Simulation summary

We ran PET-OMat-S (machine-learned potential) on orthorhombic AlGa2As3 (Imm2, no. 44) (+1.6% strain applied along the [010] axis) (remark: without LO-TO splitting) and found that its ω_max(Γ) is 341 cm⁻¹.
When tetragonal SrKBr3 (P4/mbm, no. 127) (with the lattice vectors of KSrCl3) is calculated with PET-OMAD-S (machine-learned potential), the Hill shear modulus is 7.82 GPa, the Hill-averaged Young's modulus is 21.98 GPa, the elastic stiffness coefficient c11 is 46.11 GPa, the elastic stiffness coefficient c12 is 44.03 GPa, the elastic stiffness coefficient c13 is 16.53 GPa and the elastic stiffness coefficient c33 is 107.7 GPa.
When cubic YB6 (Pm-3m, no. 221) is calculated with PBE, the formation energy is -0.4 eV per atom.
In experiments on SnSe (Fm-3m), the volume is 27.27 Å³/atom (diffraction). When SnSe (P63/mmc) is calculated with LDA, the atomic volume is 26 Å³ per atom.
We ran HSE06@PBE on NaZnF3 (Pnma) (+3% biaxial strain in the (001) plane) and found that its theoretical band-gap energy is 6.3 eV.
When hexagonal MoN (P6_3/mmc, no. 194) (under biaxial strain of -1.6% in the (0001) plane) is calculated with PBE, the N(E) within ~0.2 eV of EF is 0.393 states/eV per atom, the elastic strain energy is 11.86 meV per atom and the mean in-plane stress (negative in compression) is -11.83 GPa.
In the lab, NaCl (Fm-3m) shows a volume of 22.42 Å³/atom (295 K, diffraction). When hexagonal NaCl (P6_3/mmc, no. 194) (wurtzite-type initial configuration) is calculated with PBE+D2, the atomic volume is 28 Å³ per atom.
We ran r²SCAN on trigonal ZnCoO2 (P3m1, no. 156) (remark: not the ground state; doubtful: so small a gap may close between the k-points) and found that its theoretical band-gap energy is 0.0 eV.
We ran PBE on GeSi4C5 (R3m) and found that its atomic volume is 11 Å³ per atom.
When LaCuCoGe2 (I-4m2) is calculated with PBEsol, the atomic volume is 17 Å³ per atom.
We ran PBE0@PBE on rhombohedral GeSiC2 (R3m, no. 160) (with the lattice vectors of SnSiC2) and found that its theoretical direct band gap is 4.196 eV.
We ran PBE on tetragonal Cu5Ni (P4/mmm, no. 123) (+1% strain applied along the [100] axis) and found that its N(E) within ~0.2 eV of EF is 0.478 states/eV per atom, its elastic strain energy is 0.680 meV per atom and its uniaxial normal stress (compression negative) is 1.370 GPa.
When In2B2N3As (P-6m2) is calculated with LDA, the atomic volume is 13 Å³ per atom.
When Si-III (under biaxial strain of +2% in the (001) plane) is calculated with PBE, the lowest ω_opt(Γ) (< 0 if imaginary) is 155.1 cm⁻¹.
We ran LDA on tetragonal SnGe3 (P-4m2, no. 115) and found that its atomic volume is 25 Å³ per atom.
We ran HSE06@PBE on monoclinic AlNO4 (P2_1, no. 4) and found that its theoretical direct band gap is 7.819 eV.